Simulation summary

bcc Li; AM05; electronic density of states near the Fermi level (within about 0.2 eV) 0.477 states/eV per atom; average v$_{F}$ 8.408 10⁵ m/s; Voigt–Reuss–Hill shear modulus 4.15 GPa; Hill Young's modulus E$_{H}$ 11.17 GPa; second-order elastic constant C$_{11}$ 12.39 GPa; second-order elastic constant C$_{12}$ 12.03 GPa; vs expt.: shear modulus = 2.83 GPa (acoustic pulse-echo), Young's modulus = 11.47 GPa, C11 = 13.5 GPa (bcc, 298 K), C12 = 11.44 GPa (bcc, single crystal, 298 K)
CrRuN$_{2}$ (P3m1), with the lattice vectors of RuWN$_{2}$; GGA-PBE; electronic density of states near the Fermi level (within about 0.2 eV) 0.784 states/eV per atom; DOS spin polarization near E$_{F}$ -12.15 %; max. atomic spin moment m$_{s}$ 1.489 μB
ZrHf$_{3}$CP$_{3}$ (Amm2); r²SCAN; electronic density of states near the Fermi level (within about 0.2 eV) 0.323 states/eV per atom
MoBiI (P-6m2); RPBE; electronic density of states near the Fermi level (within about 0.2 eV) 1.181 states/eV per atom
Al$_{2}$CuRh (P4/mmm); r²SCAN; electronic density of states near the Fermi level (within about 0.2 eV) 0.281 states/eV per atom; average v$_{F}$ 7.393 10⁵ m/s
Mo$_{2}$W$_{3}$Nb (Amm2), +0.75% uniaxial strain parallel to [010]; rSCAN; electronic density of states near the Fermi level (within about 0.2 eV) 0.420 states/eV per atom
AlB2-type MoB$_{2}$; revTPSS; electronic density of states near the Fermi level (within about 0.2 eV) 0.491 states/eV per atom; average v$_{F}$ 6.465 10⁵ m/s
WZrN$_{2}$ (R$\bar{3}$m); revPBE; electronic density of states near the Fermi level (within about 0.2 eV) 0.482 states/eV per atom; average v$_{F}$ 5.884 10⁵ m/s